Task: estimate the LDA result for tetragonal CoNiSi4 [No. 123].
Answer: lowest zone-centre optic mode frequency (negative when imaginary) 187.1 1/cm

Task: estimate the revPBE result for trigonal In6P2NAs3 [No. 157] (remark: doubtful: it includes the strain energy of another functional's geometry).
Answer: formation energy per atom -0.12 eV/atom

Experimentally, In5P3As2 (alloy, F-43m) has a band gap of 0.93 eV (film, 4 K, photoluminescence).
Q: What does PBEsol give for In5P3As2 [R3m] (-2.4% biaxial strain in the (0001) plane) (remark: doubtful: the gap is so narrow that the bands may be crossed or inverted)?
A: The calculated smallest direct gap is 0.101 eV.

Experimentally, unstrained InGaO3 (P63/mmc) has a volume of 11.42 Å³/atom (diffraction).
Q: What does MACE-MPA-0 (machine-learned potential) give for rhombohedral InGaO3 [No. 161] (biaxial ε_∥ = +3%, (0001) plane)?
A: The mean atomic volume is 11.8 Å3/atom.